Simulation summary

1. Sn4HgSe5 (I4/m): DFT-PBEsol volume 25.6 Å³/atom
2. Ca6Cd2N (Fm-3m), (111)-plane biaxial strain: -0.5%: DFT-r2SCAN volume 28.4 Å³/atom
3. Yb2PdAuSb2 (P-4m2): DFT-r2SCAN volume 24.5 Å³/atom
4. K3Rb3H4Cl2 (C2): DFT-PBEsol volume 27.5 Å³/atom
5. Ga5AlSb3As3 (P3m1): DFT-r2SCAN volume 25.9 Å³/atom
6. C4H12CuN2O4 (P21/c), at 1 GPa: rVV10 volume 8.0 Å³/atom; vs experiment: C4H12CuN2O4 (P21/c) at ambient pressure: volume 8.71 Å³/atom (295 K, diffraction)
7. Mg2RhCuO6 (R3), uniaxial [11-20] strain of +3%: DFT-PBEsol volume 10.0 Å³/atom
8. Sr4InSi3 (Pmm2): DFT-PBEsol volume 28.9 Å³/atom